DFT results

PBEsol run on CoZnOS in P3m1, (11-20) surface, 5.2 Å film finished: magnetization M = 0.75 Bohr magnetons per atom
LDA run on L12 AlFe₃ finished: magnetization M = 1.73 Bohr magnetons per atom [observed: AlFe3 (Fm-3m): saturation moment per atom = 1.3 μB]
r2SCAN run on WTiO4 in Imm2, (100) surface, 8.0 Å film finished: magnetization M = 0.33 Bohr magnetons per atom
PBEsol run on CoPd in R3̄m, (112̄0) slab, 9.2 Å film finished: magnetization M = 1.07 Bohr magnetons per atom
PBEsol run on Ni3Fe in I4/mmm, (100) surface, 3.5 Å film finished: magnetization M = 1.29 Bohr magnetons per atom
PBE run on CoNiCuSn in P21/m, (010) surface, 6.4 Å film finished: magnetization M = 0.41 Bohr magnetons per atom
PBEsol run on Co₂Pd in Immm finished: magnetization M = 1.26 Bohr magnetons per atom
WC run on FeNiZnSn in P4mm, (110) slab, 8.6 Å film finished: magnetization M = 0.68 Bohr magnetons per atom
PBE run on LaCeO₂Te in I4mm, (100) slab, 4.1 Å film finished: magnetization M = 0.20 Bohr magnetons per atom
LDA run on Fe2SeTe in P-6m2 finished: magnetization M = 1.22 Bohr magnetons per atom
PBE run on bcc iron in Im3̄m finished: magnetization M = 2.18 Bohr magnetons per atom [observed: saturation moment per atom = 2.18 μB (mean moment per iron atom)]
optB88-vdW run on IrCoCdSi in P4mm, (110) slab, 8.0 Å film finished: magnetization M = 0.16 Bohr magnetons per atom
PBEsol run on VAlO₃ in R3̄ finished: magnetization M = 0.40 Bohr magnetons per atom
vdW-DF-cx run on AgCrS₂ (silver chromium disulfide) in R3m, (112̄0) slab, 3.5 Å film finished: magnetization M = 0.75 Bohr magnetons per atom
PBEsol run on WMn in Cmmm finished: magnetization M = 0.62 Bohr magnetons per atom
PBEsol run on Ti2V2CN in C2/m, (100) surface, 10.2 Å film finished: magnetization M = 0.10 Bohr magnetons per atom
r2SCAN run on W₂MoCrN₄ in Cm, (010) slab, 4.2 Å film finished: magnetization M = 0.23 Bohr magnetons per atom
PBE run on Fe₂PtNi₉ in P3̄m1, (0001) slab, 6.2 Å film (remark: doubtful) finished: magnetization M = 1.08 Bohr magnetons per atom
LDA run on CoNi3 in P63/mmc, (0001) surface, 8.0 Å film finished: magnetization M = 0.92 Bohr magnetons per atom
LDA run on fct iron platinum finished: magnetization M = 1.55 Bohr magnetons per atom [observed: net moment = 1.7 μB/atom]
r2SCAN run on K₂ReI₃Cl₃ in Fmm2 finished: magnetization M = 0.33 Bohr magnetons per atom
PBEsol run on L12 CuNi₃ finished: magnetization M = 0.36 Bohr magnetons per atom
optB86b-vdW run on NaTiWO₄ in P3m1 finished: magnetization M = 0.10 Bohr magnetons per atom
PBE run on Mn₃Sn in P6₃/mmc, (0001) slab, 6.5 Å film finished: magnetization M = 2.49 Bohr magnetons per atom